Simulation summary

Cs2GeF6 in Fm-3m was studied in DFT-PBEsol (remark: without LO-TO splitting), where its highest Γ-point phonon frequency equals 573 cm⁻¹. As measured, Cs2GeF6 (Fm-3m) has a highest zone-centre phonon of 614 cm⁻¹ (powder, Raman).
trigonal Ag2As2Ce in P-3m1, trigonal was studied in PET-OMat-S (machine-learned potential) (remark: without LO-TO splitting), where its highest Γ-point phonon frequency equals 171 cm⁻¹.
cubic Ag2Br6Sn in Fm-3m, cubic was studied in DFT-PBEsol (remark: without LO-TO splitting), where its highest Γ-point phonon frequency equals 231 cm⁻¹.
Within DFT (LDA), 3C-gallium phosphide (-1% [110] uniaxial strain) (remark: without LO-TO splitting) is found to have a highest Γ-point phonon frequency of 372 cm⁻¹. Experimentally, unstrained GaP (F-43m) has a highest zone-centre phonon of 364.2 cm⁻¹ (far-infrared ellipsometry).
tetragonal BrI5Rb2Si in I4mm, tetragonal was studied in DFT-r2SCAN (remark: without LO-TO splitting), where its highest Γ-point phonon frequency equals 309 cm⁻¹.
zinc-blende gallium bismuthide was studied in PET-OMat-S (machine-learned potential) (remark: without LO-TO splitting), where its highest Γ-point phonon frequency equals 171 cm⁻¹.
Within MACE-MPA-0 (machine-learned potential), trigonal AlInN3Sc in P3m1, trigonal (remark: without LO-TO splitting) is found to have a highest Γ-point phonon frequency of 615 cm⁻¹.
Within SevenNet-0 (machine-learned potential), ZrTaCSi in R3m (remark: without LO-TO splitting) is found to have a highest Γ-point phonon frequency of 518 cm⁻¹.
MnFe in P4/mmm (+2.4% uniaxial strain along [001], other dimensions held) was studied in MACE-MPA-0 (machine-learned potential) (remark: without LO-TO splitting), where its highest Γ-point phonon frequency equals 121 cm⁻¹.
trigonal C2MoSi in P3m1, trigonal ((0001)-plane biaxial strain: +2.4%) was studied in DFT-r2SCAN (remark: without LO-TO splitting), where its highest Γ-point phonon frequency equals 765 cm⁻¹.
Within SevenNet-0 (machine-learned potential), monoclinic Al2BIn3N6 in Cm, monoclinic (remark: without LO-TO splitting) is found to have a highest Γ-point phonon frequency of 864 cm⁻¹.
Within PET-OMAD-S (machine-learned potential), tetragonal AsIn2P in P-4m2, tetragonal ((001)-plane biaxial strain: -1.2%) (remark: without LO-TO splitting) is found to have a highest Γ-point phonon frequency of 302 cm⁻¹.
Within DFT (LDA), trigonal GaInP2 in P3m1, trigonal (remark: without LO-TO splitting) is found to have a highest Γ-point phonon frequency of 372 cm⁻¹. In the lab, GaInP2 (alloy, F-43m) shows a highest zone-centre phonon of 372 cm⁻¹ (infrared transmission).
cubic BaSnO3 in Pm-3m (+2.4% biaxial strain in the (110) plane) was studied in DFT-PBE (remark: without LO-TO splitting), where its highest Γ-point phonon frequency equals 548 cm⁻¹. In experiments on BaSnO3 (cubic perovskite, Pm-3m), the highest zone-centre phonon is 723 cm⁻¹ (single crystal, LO3 mode, flux-grown, far-IR spectroscopy).
Nb2VRe in P2/m (+2% uniaxial strain along [010]) was studied in DFT-PBEsol (remark: without LO-TO splitting), where its highest Γ-point phonon frequency equals 284 cm⁻¹.
Within DFT-r2SCAN, zinc-blende AlP in F-43m (+0.8% uniaxial strain along [110]) (remark: without LO-TO splitting) is found to have a highest Γ-point phonon frequency of 439 cm⁻¹. In experiments on unstrained AlP (F-43m), the zone-centre TO phonon is 13.2 THz.